BaSrMgReO6 (F-43m); PET-OMat-S (machine-learned potential) (remark: without LO-TO splitting); top zone-centre optical mode 784 cm-1
trigonal Te (P3<sub>1</sub>21); PBEsol+D3; volume 31.7 Å³ per atom; vs experiment: volume 33.99 Å³/atom (diffraction)
zincblende GaP; SCAN; volume 20.3 Å³ per atom; vs experiment: volume 20.24 Å³/atom (diffraction)
hexagonal zirconium nitride (ZrN) (P6<sub>3</sub>/mmc); r2SCAN (remark: doubtful); average Fermi velocity 4.912 10⁵ m/s
wurtzite BN, +2% (11-20) biaxial strain, out-of-plane dimension fixed; non-SCC DFTB (tight binding); strain energy E<sub>s</sub> 10.79 meV/atom; average in-plane stress (tensile positive) 12.83 GPa
Hg4SeTe3 (R-3m); PET-OMAD-S (machine-learned potential); volume 25.9 Å³ per atom
monoclinic ordered Sn<sub>0.1</sub>Si<sub>0.4</sub>Ge<sub>0.5</sub> (Cm), uniaxial strain ε = -1% along [001]; r2SCAN; strain energy E<sub>s</sub> 1.251 meV/atom; longitudinal stress in uniaxial tension (+) or compression (−) -1.644 GPa
Ge<sub>2</sub>SiP<sub>3</sub>, 2D form, under an in-plane biaxial strain of +4.5%; HSE06@PBE; theoretical direct gap E<sub>g</sub>,dir 1.947 eV
trigonal TaSiC<sub>2</sub> (P3m1), 38% unlike-species pairs, P3m1 ordering; PBE (remark: doubtful: it includes the strain energy of another functional's geometry); enthalpy of formation 0.04 eV per atom
monoclinic indium lithium oxide (In<sub>3</sub>Li<sub>5</sub>O<sub>4</sub>) (P2); r2SCAN; volume 15.6 Å³ per atom
cubic magnesium zirconium nitride (Mg<sub>4</sub>ZrN<sub>4</sub>) (P-43m); PBE; frequency of the lowest Γ-point optical mode (negative values denote imaginary frequencies) 205.1 cm-1; relative permittivity ε<sub>r</sub> (electronic contribution, averaged over directions) 5.841; n<sub>∞</sub> (orientational average) 2.417; birefringence Δn (n<sub>e</sub> − n<sub>o</sub>) 0.000
orthorhombic MgCrPBr (Pmm2), under +4.5% shear between [010] and [001]; revPBE; electronic density of states near the Fermi level (within about 0.2 eV) 0.405 states/eV per atom; average Fermi velocity 2.741 10⁵ m/s; DOS spin polarization near E<sub>F</sub> 100 %; largest atomic spin magnetic moment 3.334 Bohr magnetons
orthorhombic ordered TaW<sub>0.5</sub>Mo<sub>0.5</sub>Si<sub>4</sub> (Cmm2); PBEsol; volume 13.9 Å³ per atom
orthorhombic silver indium antimonide (Ag<sub>3</sub>In<sub>3</sub>Sb<sub>2</sub>) (Pmm2); PBEsol; electronic density of states near the Fermi level (within about 0.2 eV) 0.409 states/eV per atom
wurtzite CdTe; PBEsol; volume 33.9 Å³ per atom; vs experiment: CdTe (F-43m): volume 34.01 Å³/atom (diffraction)
orthorhombic mercury antimonide (Hg<sub>3</sub>Sb) (Pmmm); PBEsol; density 11.90 g/cm^3; mean nearest-neighbor separation 2.949 Å; unit-cell parameter a 3.256 Å; b 5.257 Å; c 5.897 Å; mean distance between the mercury site and the 12 closest atoms 3.489 Å